formula  space group  case  method  remark  result  observed
scandium aluminum nitride (Sc$_3$AlN$_4$)  #47  neutral Sc on the Al site, +0.75% biaxial strain in the (100) plane (cubic {110}), 32-atom supercell, referenced to the pure elements  DFT-LDA  doubtful: it includes the strain energy of another functional's geometry  ΔE$_f$ -2.08 eV  -
theta-TaN  P-6m2  -  GGA-PBEsol  -  unit cell dimension a 2.926 angstrom; c lattice constant 2.873 angstrom; density 15.20 g/cm^3; mean nearest-neighbour distance 2.218 angstrom; average nearest-neighbor distance around Ta (CN = 6) 2.218 angstrom  a = 2.94, c = 2.89 Å (single crystal, single-crystal XRD); TaN (hexagonal, P-62m): density = 14.36 g/cm³ (theoretical density)